DFT results

Calculations on tetragonal Cr4W3V (space group P4/mmm) with r2SCAN+rVV10 yield a volume of 13.2 Å³/atom.

Calculations on orthorhombic MoWC2 (space group Imm2) with r2SCAN+rVV10 yield a volume of 10.3 Å³/atom.

Calculations on YOs2Si2 (space group I4/mmm) with DFT-r2SCAN yield a volume of 16.7 Å³/atom.

With MACE-MPA-0 (machine-learned potential), we obtain for orthorhombic FeLaSi2 (space group Cmcm) a volume of 18.1 Å³/atom.

Calculations on trigonal NbZrHfS6 (space group P312) with r2SCAN+D3(BJ) yield a volume of 21.3 Å³/atom.

With PET-MAD-S 1.6 (machine-learned potential), we obtain for tetragonal WRb2ClI5 (space group I4mm) a volume of 38.5 Å³/atom.

With DFT-PBEsol, we obtain for tetragonal PtV8 (space group I4/mmm) a volume of 13.1 Å³/atom.

With DFT-r2SCAN, we obtain for D03 WTa3 (space group Fm-3m) a volume of 17.4 Å³/atom.

With PET-OMat-S (machine-learned potential), we obtain for orthorhombic Cu2Cs2SSe (space group Amm2) a volume of 36.0 Å³/atom.

With AM05, we obtain for Mn3Ni (space group I4/mmm) (remark: doubtful: the cell isn't fully relaxed) a volume of 10.3 Å³/atom.

Calculations on trigonal MgRaSbH (space group P3m1) with SOGGA yield a volume of 25.6 Å³/atom.

Calculations on orthorhombic CuPSe (space group Pnma) with DFT-PBEsol yield a volume of 19.0 Å³/atom.

Calculations on monoclinic HgFr4AsP (space group P21/m) with PET-MAD-S 1.6 (machine-learned potential) yield a volume of 46.8 Å³/atom.

Calculations on hexagonal AuYbSb (space group P63mc) with SevenNet-l3i5 (machine-learned potential) yield a volume of 24.5 Å³/atom. When it is measured, the volume is 23.99 Å³/atom (diffraction).

Calculations on tetragonal CuCoTi6 (space group I4/mmm) with r2SCAN+rVV10 yield a volume of 15.1 Å³/atom.

With MACE-MPA-0 (machine-learned potential), we obtain for tetragonal CuThAsO (space group P4/nmm) a volume of 16.6 Å³/atom.

With DFT-PBEsol, we obtain for PuMn2Si2 (space group I4/mmm) a volume of 15.0 Å³/atom.

Calculations on MgHg4STeSe3 (space group Pm) with PET-MAD-S 1.6 (machine-learned potential) yield a volume of 29.5 Å³/atom.

With MACE-MPA-0 (machine-learned potential), we obtain for tetragonal Rh5NiMo4Mg2 (space group I4/mmm) a volume of 14.8 Å³/atom.

Calculations on MAB phase AlMo2B2 with DFT-PBEsol yield a volume of 11.0 Å³/atom.

With PET-OMat-S (machine-learned potential), we obtain for monoclinic germanium diarsenide (space group C2/m) a volume of 20.1 Å³/atom.

With MACE-MPA-0 (machine-learned potential), we obtain for orthorhombic Al2Ni2Co2Zr2LuY (space group Pmm2) a volume of 17.1 Å³/atom.

Calculations on Ta2Nb3Ni (space group R-3m) with DFT-HSE06 yield a volume of 17.0 Å³/atom.

With MS-B86bl, we obtain for rhombohedral Cu3Sr2BaAs3 (space group R32) a volume of 23.7 Å³/atom.